We ran HSE06@PBE on the ferroelectric LiNbO₃(112̄0) surface (7.7 Å thick film) and found that its electron affinity (EA) is 3.6 eV. Experiment gives LiNbO3 (R3c) an electron affinity of 1.5 eV.

We ran GGA-PBEsol on the (100) surface of Ni3Sb [Pmmn] (8.4 Å film) and found that its electronic density of states near the Fermi level (within about 0.2 eV) is 0.922 states/eV per atom.

We ran PW91 on the K₃SbS₄(001) surface [I4̄3m] (11.5 Å thick film) and found that its theoretical smallest valence-to-conduction band gap at the same k-point is 2.217 eV.

We ran DFT-LDA on a phosphorus-on-sulfur substitution in Cd₃SSe₂ [P3̄m1] (1 of 4 replaced) and found that its ΔE_sub is 1.9 eV.

We ran LAK on the neutral hydrogen interstitial in Al (27-atom supercell) (remark: doubtful) and found that its electronic density of states near the Fermi level (within about 0.4 eV) is 0.381 states/eV per atom.

We ran revPBE on a neutral zinc-on-calcium antisite defect in Ca₂ZnN₂ [I4/mmm] (25-atom supercell) and found that its theoretical maximum gap around the Fermi energy is 0.759 eV and its theoretical ε(lowest unoccupied) − ε(highest occupied) is 0.759 eV. When undoped Ca2ZnN2 (crystalline Ca2ZnN2, I4/mmm) is measured, the band gap is 1.6 eV (powder).

We ran r2SCAN+D4 on LiAlSi [P4/nmm] and found that its electronic density of states near the Fermi level (within about 0.4 eV) is 0.121 states/eV per atom.

When Hf substituting for Nb in Li2NbBiO6 [R3] (1 in 4) is calculated with r²SCAN, the net μ_spin per cell is 1 μB and the maximum atom-resolved spin moment is 0.136 μB.

When the CdHgSSe(112̄0) surface [P3m1] (6.3 Å thick film) is calculated with MACE-MPA-0 (machine-learned potential), the γ_surf is 0.2 J/m^2.

We ran GGA-PBEsol on PdNi₃Ge₂Si₂ [Pm] and found that its a is 5.340 Å, its b lattice parameter is 3.409 Å and its cell length c is 5.784 Å.

When InGaSc2O6 [Cm] is calculated with DFT-LDA, the theoretical band-gap energy is 2.7 eV.

We ran DFT-LDA on Al₃B₅N₈ [Cm] (remark: doubtful: it includes the strain energy of another functional's geometry) and found that its E_f is -1.3 eV per atom.